{"formula": "Ge3SnO8", "sg": "P2/m", "xc": "LDA", "volume [Å³/atom]": 10}
{"formula": "TiPt4Al intermetallic", "sg": "Cmmm", "xc": "HSE06", "volume [Å³/atom]": 15}
{"formula": "Nb11Os intermetallic", "sg": "Immm", "case": "at 12 gigapascals", "xc": "LDA", "volume [Å³/atom]": 16}
{"formula": "iridium pernitride", "sg": "P2_1/c", "case": "+2.4% equibiaxial strain in (010)", "xc": "PBEsol", "volume [Å³/atom]": 9}
{"formula": "Nb3Ni intermetallic", "sg": "Pm-3n", "xc": "r2SCAN+rVV10", "volume [Å³/atom]": 16}
{"formula": "magnesium scandium sulfide (MgScS2)", "sg": "R-3m", "xc": "AM05", "volume [Å³/atom]": 17}
{"formula": "Sr3As2P", "sg": "P-62m", "xc": "TM", "volume [Å³/atom]": 29}
{"formula": "NiPt5Fe2 intermetallic", "sg": "I4/mmm", "case": "-1.2% equibiaxial strain in (001)", "xc": "r2SCAN+rVV10", "volume [Å³/atom]": 14}
{"formula": "strontium carbide-I", "case": "+1.2% equibiaxial strain in (110)", "xc": "HSE06", "volume [Å³/atom]": 20, "experiment": "unstrained SrC2 (I4/mmm): volume 19.09 Å³/atom (diffraction)"}
{"formula": "strontium aluminum germanide (Sr2Al3Ge)", "sg": "P-6m2", "xc": "SevenNet-0 (machine-learned potential)", "volume [Å³/atom]": 27}
{"formula": "strontium silver magnesium phosphide (Sr3Ag2Mg2P4)", "sg": "P-3m1", "case": "+1% equibiaxial strain in (10-10)", "xc": "HSE06", "volume [Å³/atom]": 24}
{"formula": "ZnCd3S2Se2", "sg": "Cm", "xc": "r2SCAN", "volume [Å³/atom]": 25}